compound; space group; system; method; remark; result; lab value
Se2 Sn1; I-42d; (110) facet, 10.2 Å film; PBE+D3; -; calculated smallest direct gap 1.134 eV; bulk Se2 Sn1 (P-3m1): smallest direct gap 1.62 eV (optical measurement)
Al4 As1 P1 S3; P-6m2; -; PBE+D3; -; cell volume per atom 19 A^3/atom; -
Li1 Pd1 Pt3; P2/m; -; GGA-PBEsol; -; "ρ 16.25 g/cc; mean nearest-neighbour (NN) spacing 2.676 Å; a-axis lattice constant 4.674 Å; b 2.718 Å; unit cell dimension c 11.37 Å; angle β between the conventional lattice vectors a and c 98.45 degrees"; -
BAlP2; R3m; (11-20) surface, 3.5 Å film; revTPSS; -; EA 4.0 eV; -
Ge2 Ni1 Pt1; Pmc2_1; (010) facet, 6.1 Å film; GGA-PBE; -; average DOS within approximately ±0.2 eV of the Fermi level 0.630 states/eV per atom; -
Ge1 Si1 W1; Amm2; -; r²SCAN+SOC; doubtful: it includes the strain energy of another functional's geometry; ΔH_f -0.1 eV/atom; -
Cd5 S2 Se2 Te1; Imm2; -; rev-vdW-DF2; doubtful: the gap is so narrow that the bands may be inverted; directionally averaged hole effective mass (harmonic mean) 0.135 m_e; -
O4 Si1 Sn1; C222_1; (110) facet, 15.3 Å film; GGA-PBEsol; -; EA 5.8 eV; -
Ga5 P2 Sb3; Imm2; -; PET-MAD-S 1.6 (machine-learned potential); -; "speed of sound (shear waves, polycrystal) 2.680 km/s; Debye temperature derived from elastic moduli 302.2 K"; -
VMo3N4; P-3m1; -; GGA-PBEsol; -; average DOS within approximately ±0.4 eV of the Fermi level 0.433 states/eV per atom; -
Bi1 Sb1 Te3; P2/m; freestanding sheet, 1 layer; GGA-PBE; -; EA 4.2 eV; -
Ni5 Pt3 Si8; Pm; -; GGA-PBE; -; average DOS within approximately ±0.4 eV of the Fermi level 0.309 states/eV per atom; -
Ge1 Si14 Sn1; Amm2; -; revPBE; -; directionally averaged hole effective mass (harmonic mean) 0.206 m_e; -
Al5 Ga1 N6; P31m; (10-10) facet, 9.4 Å film; GGA-PBEsol; -; surface energy per unit area 2.4 J/m2; -
double perovskite Ba2YNbO6; -; (110) facet, 12.0 Å film; HSE06@PBE; -; calculated electronic band gap 3.9 eV; bulk Ba2YNbO6 (Fm-3m): band gap 3.8 eV (powder, diffuse reflectance)
Ga3AlAs4; P3m1; Si substituting for Al, 1 in 4; MACE-MPA-0 (machine-learned potential); -; substitution energy E_sub 1.0 eV; -
In1 Se2 Ta1; P-6m2; -; r2SCAN meta-GGA; -; average DOS within approximately ±0.4 eV of the Fermi level 0.405 states/eV per atom; -
beta-Ge3N4; -; (0001) facet, 7.8 Å film; GGA-PBE; -; EA 5.3 eV; -
CuAl2; Cmmm; (010) surface, 11.6 Å film; GGA-PBEsol; -; average DOS within approximately ±0.2 eV of the Fermi level 0.369 states/eV per atom; -
HfSnSe2Te2; Pm; -; PBE+D3(BJ); -; average spacing between adjacent layers 6.465 Å; -
C1 In2 N1 Sc6; Fm-3m; -; r2SCAN meta-GGA; -; "average DOS within approximately ±0.4 eV of the Fermi level 0.319 states/eV per atom; arithmetic mean of the Voigt and Reuss shear moduli 89.58 GPa; Hill-averaged Young's modulus 210.8 GPa; highest Gamma-point phonon wavenumber of the calculated cell 526.3 1/cm; formation energy referenced to the Pm-3m phases of Sc3InN and Sc3InC -9.722 meV/atom"; -
Ba2LaSbO6; R-3; F substituting for O, 1 in 24; GGA-PBE; doubtful: a label or description may not fit the structure that was computed; mean shortest interatomic distance from the doping site 2.359 Å; -
TaWTe4; P-6m2; -; DFT-LDA; -; average DOS within approximately ±0.4 eV of the Fermi level 0.447 states/eV per atom; -
Au2 Pd1; -; film, in (001) orientation,, about 12 Å thick; r²SCAN+SOC; -; E_vac − E_F 5.2 eV; -